Crystal  Symmetry  Functional  Average volume per atom [Å^3/atom]  experiment
Rb2Sr2(CO3)3  I213  r²SCAN  15  -
NaBa3AuO6  R-3c  r²SCAN  16  -
LiIrF6  R-3  r²SCAN  12  volume 12.60 Å³/atom (diffraction)
BaHgSnS4  Ama2  r²SCAN+rVV10  28  BaHgSnS4 (Pnn2): volume 27.66 Å³/atom (diffraction)
Cu2MnF8  I-42m  r²SCAN+U  10  -
Sr3Ti2VO9  C2/m  r²SCAN+U  12  -
BaI2·2H2O  C2/c  r²SCAN  19  -
BaAgF4  I4/mcm  r²SCAN  18  -
zircon-type praseodymium chromate(V)  -  r²SCAN+U  15  volume 14.45 Å³/atom (diffraction)
TaCl4  C2/m  r²SCAN+rVV10  24  volume 24.57 Å³/atom (diffraction)
Mg2OsH6  Fm-3m  r²SCAN  8  -
PdB2S4O16  P-1  r²SCAN+rVV10  12  -